Computed values

Ga1 N3 Sc2 (P3m1), neutral vacancy on the scandium sublattice (site 3 of 4), 36-atom host supercell, chemical potentials taken from the elemental phases | r2SCAN+rVV10 (remark: doubtful: it includes the strain energy of another functional's geometry) | energy of formation: 10.53 eV
Ba4 Cd1 O6 Sr1 (Pmmm) | PBE+D3 (remark: doubtful) | hole effective mass m<sub>h</sub>* harmonically averaged over directions: 0.942 m₀
Sn2Ge5Si (P3m1), Sb substituting for Sn (next to 1 Ge and 3 Si), 1 in 8 | r²SCAN (remark: doubtful: it includes the strain energy of another functional's geometry) | substitutional energy: 0.40 eV
zinc-blende InSb (F-43m) | SevenNet-l3i5 (machine-learned potential) | mean atomic volume: 36.7 Å³/atom [experimental value: volume 34.12 Å³/atom (diffraction)]
Pb1 S1 Se1 Sn1 (R3m) | GGA-PBEsol (remark: without LO-TO splitting) | ω<sub>max</sub>(Γ): 185 cm⁻¹
ordered AlSb<sub>0.5</sub>As<sub>0.5</sub> (P4mm), two-dimensional (2D) nanosheet, 3-layer stack | DFT-LDA | computed E<sub>gap</sub>: 0.00 eV
ordered In<sub>0.4</sub>Ga<sub>0.6</sub>Sb (C2), neutral vacancy on the indium sublattice, 30-atom host supercell, chemical potentials taken from the elemental phases | r2SCAN+D3(BJ)-ATM (remark: doubtful: it includes the strain energy of another functional's geometry) | energy of formation: 2.83 eV
Co6 Fe2 Ni1 Si3 (P-3m1) | PET-OMat-S (machine-learned potential) | formation energy: -0.35 eV per atom
ordered Sb<sub>2</sub>S<sub>0.5</sub>SeTe<sub>1.5</sub> (Cm), two-dimensional (2D) nanosheet, 2-layer stack | PBE+D3(BJ) (remark: doubtful) | CBM depth below vacuum: 4.16 eV
Pd4S (P-421c), (100) surface, 10.4 Å film | vdW-DF-cx | computed E<sub>gap</sub>: 0.00 eV
In3GaSe3S (P3m1), neutral In-on-Se antisite (site 3 of 3), 32-atom cell | PBE+D3(BJ) (remark: doubtful: the moment doesn't fit the electron count, so bands are partly filled on this k-mesh) | net magnetic moment of the simulation cell (spin only): 0.556 μ_B | maximum atom-resolved spin moment: 0.059 μ_B
ordered Mg<sub>0.25</sub>Cd<sub>0.5</sub>Zn<sub>0.25</sub>O (Amm2) | GGA-PBE | hole effective mass m<sub>h</sub>* harmonically averaged over directions: 0.403 m₀ | Hill-averaged shear modulus G<sub>H</sub>: 24.78 GPa | Young's modulus E in the Hill approximation: 68.55 GPa | Poisson's ratio (Hill): 0.383 | aggregate compressional wave velocity V<sub>P</sub>: 5.018 km s⁻¹ | polycrystalline transverse sound velocity: 2.183 km s⁻¹
Au1 In1 (P4/mmm) | PET-OMAD-S (machine-learned potential) | mean atomic volume: 19.9 Å³/atom
rock-salt GeTe(100) surface (Fm-3m), t<sub>film</sub> = 18.0 Å | GGA-PBE (remark: doubtful: the cells may differ in a second way, such as a distortion that only some of them made, so their differences needn't come from the stated change) | CBM depth below vacuum: 3.76 eV [experimental value: GeTe (R3m): electron affinity 4.2 eV (2e+20 carriers per cm³, from Al-Al2O3-GeTe junction, tunnelling)]
ordered Hf<sub>0.2</sub>Ti<sub>0.8</sub>S<sub>0.6</sub>Se<sub>1.4</sub> (P3m1), phosphorus-for-sulfur substitution (site 3 of 3), 11.1% P substitution | r2SCAN+D3(BJ) | unit-cell edge length a: 3.548 Å | c-axis length: 29.49 Å | mean distance between the dopant and its 3 nearest neighbours: 2.418 Å | change in cell volume per atom: -0.997 %
Li1 S6 Ti3 (P-3m1), zirconium-for-titanium substitution (site 1 of 2), 1 of 12 replaced | PBE+D3(BJ) | substitutional energy: -0.41 eV